Computed values

Li2EuGeS4 (I-42m) by vdW-DF-cx => length of lattice vector a 6.526 Å, unit cell dimension c 7.486 Å [measured: a = 6.545, c = 7.696 Å]